At the DFT-r2SCAN level, tetragonal TiNi9Zn2 [P4/mmm] shows a m(Ti) of -0.16 μB.

According to DFT-r2SCAN, AgZn2AlO4 [I-42m] has an elastic modulus c11 of 185 GPa, an elastic modulus c12 of 139 GPa, an elastic modulus c13 of 125 GPa, an elastic modulus c33 of 142 GPa, an elastic modulus c44 of 40.9 GPa and an elastic modulus c66 of 59.1 GPa.

At the DFT-r2SCAN level, hexagonal UGa2 [P6/mmm] shows a maximum local spin magnetic moment μ_spin within a sphere of 2.56 μB. As measured, it has an ordered moment of 3 μB (for U, neutron diffraction).

According to DFT-HSE06, rhombohedral CoAl2Cr3S8 [R3m] has a calculated energy gap of 1.39 eV.

According to DFT-r2SCAN, tetragonal Cu3Ag [P4/mmm] has a color coordinate L* of 86, a color coordinate a* of 3, a b* of 8 and a C*_ab of 9.

At the DFT-r2SCAN level, La3RuPd2 [Cmmm] shows a color coordinate L* of 80, a color coordinate a* of 0.00, a b* of 6 and a C*_ab of 6.

At the r2SCAN shifted to the HSE06 gap level, trigonal SrVAsO6 [P-31c] shows a zero-frequency electronic refractive index of 2.10, a high-frequency dielectric constant ε_∞ of 4.42, a RI at 589 nm of 2.20, a long-wavelength Δn of 0.155, a double refraction for 589 nm light of 0.184 and an Abbe value of 14.

At the DFT-r2SCAN level, orthorhombic HfNb2Ga [Cmcm] shows an average Bader volume of Hf of 16.5 Å³, an average Bader volume of Nb of 17.7 Å³ and an average Bader volume of Ga of 21.6 Å³.

According to DFT-r2SCAN, tetragonal ZnIn9Bi2 [P4/mmm] has a free-carrier plasma energy without interband screening of 6.71 eV, a minimum unscreened plasma energy over polarizations of 4.06 eV, a lowest plasmon energy of 11.18 eV, a plasmonic quality factor −ε_1/ε_2 at 633 nm of 1.6, an α_s (opaque sample) of 15 % and a visible light transmission (VLT) through a 10 nm film of 14 %.

According to DFT-r2SCAN, monoclinic Fe3PtP4 [Pm] has an orbital-resolved DOS at E_F for Fe 3d (eV⁻¹ per Fe atom) of 0.26, an orbital-resolved DOS at E_F for Pt 5d (eV⁻¹ per Pt atom) of 0.071 and an orbital-resolved DOS at E_F for P 3p (eV⁻¹ per P atom) of 0.074.

At the r2SCAN shifted to the HSE06 gap level, orthorhombic BaF3 [Pmmn] shows a zero-frequency electronic refractive index of 1.62, a high-frequency dielectric constant ε_∞ of 2.63, a RI at 589 nm of 1.66, a long-wavelength Δn of 0.378, a double refraction for 589 nm light of 0.450 and an Abbe value of 20.

At the DFT-r2SCAN level, Ca11Fe2N10 [Cm] shows an effective density of states for holes at T = 300 K of 7.6e+19 cm⁻³, a separation of the two highest valence bands in the VBM spin channel of 0.37 eV and a separation of the valence-band edges of the two spin channels of 0.08 eV.

According to DFT-r2SCAN, monoclinic La2PdGe2 [C2/m] has a shortest Ge–Ge distance of 2.49 Å, a minimum palladium–germanium bond distance d_min of 2.58 Å, a minimum lanthanum–germanium bond distance d_min of 3.04 Å and a minimum lanthanum–palladium bond distance d_min of 3.12 Å.

According to r2SCAN+rVV10, triclinic C18H18N8NiO2 [P-1] has a B/G of 2.33, a speed of sound (longitudinal) of 3.80 km/s, a transverse speed of sound of 1.98 km/s, an average sound velocity of 2.22 km/s, a Debye temperature θ_D of 310 K and a minimum phonon thermal conductivity of 0.95 W m⁻¹ K⁻¹.

According to DFT-r2SCAN, monoclinic RhGeSb [P21/c] has an electron occupation of the 4d subshell per rhodium atom of 8.4, a DOS-weighted average of E − E_F over occupied Rh 4d states of -2.65 eV, an electron occupation of the 4s subshell per germanium atom of 1.5, a DOS-weighted average of E − E_F over occupied Ge 4s states of -8.17 eV, an electron occupation of the 4p subshell per germanium atom of 2.5 and a DOS-weighted average of E − E_F over occupied Ge 4p states of -3.00 eV.

According to DFT-r2SCAN, monoclinic CuGaSeS [Cc] has an elastic modulus c46 of 0.3 GPa.